Computed values

NaCl-type InAs, Ru_In, 1/16 substitution | GGA-PBEsol (remark: doubtful) | substitutional energy: 0.16 eV
CaCuBi (space group P-62m) | GGA-PBEsol (remark: without LO-TO splitting) | highest Γ-point phonon frequency: 248 cm^-1
Sc6Sn2O (0001) surface (space group P-3m1), slab thickness = 5.1 Å | HSE06 hybrid DFT | computed band-gap energy: 0.00 eV
Ba2LaTaO6 (space group C2/m), Rb_Ba, dopant: Rb, 25% | optB88-vdW | net spin magnetisation per cell: 0.995 Bohr magnetons | largest local spin magnetic moment μ_spin: 0.366 Bohr magnetons
MgY4In3 (space group I4/mmm) | GGA-PBEsol | elastic stiffness constant C33: 70.56 GPa | elastic stiffness constant C44: 55.79 GPa | polycrystalline Poisson's ratio ν (Hill average): 0.302 | speed of sound (longitudinal, polycrystalline): 4.062 km s⁻¹ | polycrystalline transverse sound velocity: 2.165 km s⁻¹ | Debye temperature from elastic wave velocities: 244.5 K
Mn4Co8Al2SnSi (space group C2/m) | MACE-MPA-0 (machine-learned potential) | modulus of rigidity (Hill average): 91.20 GPa | Hill-averaged Young's modulus: 233.5 GPa | maximum zone-centre phonon frequency ω_max of the modelled cell: 342.1 cm^-1 | formation energy referenced to the R-3m phases of Mn2Co4AlSn and Mn2Co4AlSi: 4.739 meV atom⁻¹ | polycrystalline Poisson's ratio ν (Hill average): 0.280 | speed of sound (longitudinal, polycrystalline): 6.209 km s⁻¹
Hf6Si2P (space group P31m), neutral Vac_Si, pure-element reservoirs, 54-atom supercell | BEEF-vdW (remark: doubtful: it includes the strain energy of another functional's geometry) | defect formation enthalpy ΔHf: 3.79 eV
orthorhombic MgGeN2 | HSE06 hybrid DFT | computed largest eigenvalue gap in the neighborhood of the Fermi level: 4.174 eV | computed energy gap between occupied and unoccupied states: 4.174 eV; vs measured: MgGeN2 (Pna21): band gap = 4.28 eV (film, optical transmittance)